Simulation summary

Compound  Symmetry  System  Method  Remark  Result  experiment
antifluorite lithium selenide  -  -  PET-OMat-S+D3(BJ) (machine-learned potential)  -  mean lattice thermal conductivity at 300 K 15.22 W/(m K); mean lattice thermal conductivity at 300 K with a single isotope of each element 17.13 W/(m K)  -
beryllium mercury sulfide BeHgS2  P-4m2  -  PET-MAD-S 1.6 (machine-learned potential)  doubtful  mean lattice thermal conductivity at 300 K 4.338 W/(m K); lattice thermal conductivity across the c axis at 300 K 5.594 W/(m K); lattice thermal conductivity along the c axis at 300 K 1.827 W/(m K); mean lattice thermal conductivity at 300 K with a single isotope of each element 4.366 W/(m K)  -
ZnBeSeTe  P3m1  -1.5% biaxial strain in the (0001) plane  PET-MAD-S 1.6 (machine-learned potential)  -  mean lattice thermal conductivity at 300 K 21.73 W/(m K); lattice thermal conductivity across the c axis at 300 K 23.43 W/(m K); lattice thermal conductivity along the c axis at 300 K 18.33 W/(m K); mean lattice thermal conductivity at 300 K with a single isotope of each element 23.87 W/(m K)  -
rock-salt strontium telluride  -  at 1 GPa  PET-MAD-S 1.6 (machine-learned potential)  -  mean lattice thermal conductivity at 300 K 11.22 W/(m K); mean lattice thermal conductivity at 300 K with a single isotope of each element 11.58 W/(m K)  -
zinc-blende BP  F-43m  -  PBEsol  -  mean lattice thermal conductivity at 300 K 515.5 W/(m K); mean lattice thermal conductivity at 300 K with a single isotope of each element 576.8 W/(m K)  thermal conductivity = 490 W/(m K)
zinc-blende cadmium selenide  -  -  PET-OMat-S (machine-learned potential)  -  mean lattice thermal conductivity at 300 K 10.37 W/(m K); mean lattice thermal conductivity at 300 K with a single isotope of each element 10.67 W/(m K)  CdSe (wurtzite, P63mc): thermal conductivity = 6.2 W/(m K) (single crystal)
wurtzite boron nitride  -  -  PBEsol  -  mean lattice thermal conductivity at 300 K 696.1 W/(m K); lattice thermal conductivity across the c axis at 300 K 714.0 W/(m K); lattice thermal conductivity along the c axis at 300 K 660.3 W/(m K); mean lattice thermal conductivity at 300 K with a single isotope of each element 1282 W/(m K)  BN (cubic, F-43m): thermal conductivity = 6 W/(cm K) (polycrystal); BN (hexagonal, P63/mmc): thermal conductivity = 400 W/(m K) (in the basal plane), thermal conductivity = 1.7 W/(m K) (polycrystal, along c, 298 K, pyrolytic BN, textured)
zinc-blende cadmium telluride  F-43m  -  PBEsol  -  mean lattice thermal conductivity at 300 K 6.329 W/(m K); mean lattice thermal conductivity at 300 K with a single isotope of each element 6.483 W/(m K)  thermal conductivity = 7.5 W/(m K) (300 K)